Simulation summary

At the HSE06 hybrid DFT level, a (100) slab of BaCaCdAs₂ (Cmc2₁) (6.6 Å film) shows an electron affinity of 3.04 eV. According to TM, Cl substituting for Te (site 2 of 2) in LaY2In3Te6 (C2/m) (1 in 18) (remark: doubtful: it includes the strain energy of another functional's geometry) has an energy of substitution of -0.58 eV. At the PET-MAD-S 1.6 (machine-learned potential) level, the (101) surface of Ca4InSb (P4/mmm) (12.9 Å film) shows a surface energy per unit area of 0.53 J/m². According to r2SCAN meta-GGA, CrFeCoGa (F4̄3m) (remark: doubtful: it includes the strain energy of another functional's geometry) has an E_form of 0.02 eV atom⁻¹. According to DFT (PBEsol), ZnTe (P63mc) has an E_form of -0.40 eV atom⁻¹. In the lab, ZnTe (F-43m) shows a formation enthalpy of -119 kJ/mol (at 298 K). According to r2SCAN meta-GGA, a neutral Ti vacancy in Ti₂WIn (P4/mmm) (32-atom cell) has an average outward displacement of the defect's nearest neighbors of -0.040 Å and a largest displacement magnitude among host-lattice atoms of 0.121 Å. At the r2SCAN meta-GGA level, a (100) slab of rutile-type silicon dioxide (6.3 Å film) shows an electron affinity of 3.64 eV. In experiments on SiO2 (amorphous), the electron affinity is 0.9 eV (300 K, approximate). At the HSE06 hybrid DFT level, a Si substitutional on Al in FeSi-type PdAl (1 in 16) shows an electronic DOS in a window of about ±0.4 eV centered on the Fermi energy of 0.172 states/eV per atom. According to HSEsol, ZnAlGaSeTe₃ (P1) has an enthalpy of mixing ΔH_mix from the P1 end members ZnAl₂SeTe₃ and ZnGa₂SeTe₃ of 0.987 meV/atom. At the HISS level, Y₄Ir₃Au (P4/mmm) shows an incompressibility of 127 GPa. At the vdW-DF2 level, a (010) slab of TaMn₂B₄ (Immm) (4.7 Å film) shows an electronic DOS in a window of about ±0.2 eV centered on the Fermi energy of 0.555 states/eV per atom, a spin polarization ratio near the Fermi energy of -7.28 % and a largest local magnetic moment (spin contribution) of 2.287 μ_B. At the r2SCAN meta-GGA level, Al₆AsP₅ (R3) shows a CBM effective mass of 0.32 m0. According to MACE-MPA-0 (machine-learned potential), NiPd₃Ti₄ (Cm) (remark: doubtful) has an average volume per atom of 15.1 A^3/atom. According to HSE06 hybrid DFT, half-Heusler TaCoSn (remark: doubtful: it includes the strain energy of another functional's geometry) has an E_form of -0.17 eV atom⁻¹. According to PET-OMAD-S (machine-learned potential), a neutral Nb vacancy (site 1 of 4) in Nb₁₅Ru (Pm3̄m) (32-atom cell, Nb-rich) has an E_f of 2.74 eV. According to r²SCAN+SOC, a neutral N vacancy in filled beta-Mn-type Mo₃Ni₂N (24-atom cell, from the pure elements) has an E_f of 2.27 eV.